We ran r2SCAN on trigonal GaAl<sub>2</sub>N<sub>3</sub> [P-3m1] (+3.6% [0001]/[1-100] shear strain) (remark: without LO-TO splitting) and found that its ω<sub>max</sub>(Γ) is 797 1/cm.
When orthorhombic CrB (+3.6% [100]/[010] shear strain) is calculated with SCAN+rVV10, the N(E) within ~0.2 eV of E<sub>F</sub> is 0.594 states/eV per atom, the mean Fermi speed is 3.642 10⁵ m/s, the strain energy per atom is 7.712 meV atom⁻¹ and the shear stress σ<sub>s</sub> is 8.378 GPa.
Experimentally, unstrained SrAl2O4 (P21) has a volume of 13.71 Å³/atom (diffraction). We ran PBEsol on SrAl2O4 [C2] (+1.5% biaxial strain in the (010) plane) and found that its average volume per atom is 13.9 Å³/atom.
We ran PBEsol+D3 on stannite-type Cu<sub>2</sub>HgSiTe<sub>4</sub> (remark: doubtful: the gap is so narrow that the bands may be crossed or inverted) and found that its theoretical lowest direct bandgap is 0.028 eV.
We ran MS1 on tetragonal Sr<sub>2</sub>BaCd [P4mm] and found that its N(E) within ~0.2 eV of E<sub>F</sub> is 1.012 states/eV per atom and its mean Fermi speed is 3.047 10⁵ m/s.
When monoclinic Cu<sub>2</sub>Al<sub>2</sub>Se<sub>3</sub>Te [C2] is calculated with LDA, the average volume per atom is 21.9 Å³/atom.
We ran r2SCAN on trigonal CsTiO<sub>6</sub>I [P312] (-1% equibiaxial strain in (0001)) and found that its strain energy per atom is 2.368 meV atom⁻¹ and its average in-plane stress (tensile positive) is -2.186 GPa.
We ran r2SCAN+D3(BJ) on half-Heusler NaZnSb [F-43m] and found that its m<sub>e</sub>* is 0.04 mₑ.
We ran PET-MAD-S 1.6 (machine-learned potential) on trigonal ScGaAlN<sub>3</sub> [P3m1] (-1.5% equibiaxial strain in (0001)) and found that its strain energy per atom is 8.351 meV atom⁻¹ and its average in-plane stress (tensile positive) is -9.502 GPa.
When Mg2SSe [I41/amd] (at 2 GPa) is calculated with r2SCAN (remark: without LO-TO splitting), the ω<sub>max</sub>(Γ) is 302 1/cm.
We ran SCAN+rVV10 on tetragonal CaRhGeSi<sub>2</sub> [I4mm] (cell parameters taken from SrRhGeSi<sub>2</sub>) and found that its theoretical VBM–CBM gap is 0.00 eV.
We ran mBJ on SrPb3Se4 [Cmmm] (on the lattice of SrPb3S4) and found that its theoretical lowest direct bandgap is 0.930 eV.
When K2CdSnS4 [I-42m] (+0.5% biaxial strain in the (110) plane) is calculated with HSE06, the theoretical lowest direct bandgap is 3.191 eV.
When Ce4Mn4SiGe3 [I4mm] (at 20 GPa) is calculated with HSE06, the average volume per atom is 16.2 Å³/atom.
We ran r2SCAN on SrAg2PbCl6 [R-3] (at 4.5 GPa) and found that its length of lattice vector a is 6.650 angstrom, its cell length c is 19.63 angstrom, its density is 4.793 g/cm3, its mean nearest-neighbour (NN) spacing is 2.695 angstrom, its shortest bond length from Cl to its first coordination sphere is 2.666 angstrom and its first-shell Cl bond distance (max.) is 2.815 angstrom.
We ran PBEsol on tetragonal Ta<sub>3</sub>Mo<sub>2</sub>Rh [P4/mmm] and found that its N(E) within ~0.2 eV of E<sub>F</sub> is 0.666 states/eV per atom, its Voigt–Reuss–Hill shear modulus is 78.44 GPa, its VRH Young's modulus is 212.9 GPa, its elastic stiffness constant C<sub>11</sub> is 389.6 GPa, its elastic stiffness constant C<sub>12</sub> is 200.9 GPa and its elastic stiffness constant C<sub>13</sub> is 160.4 GPa.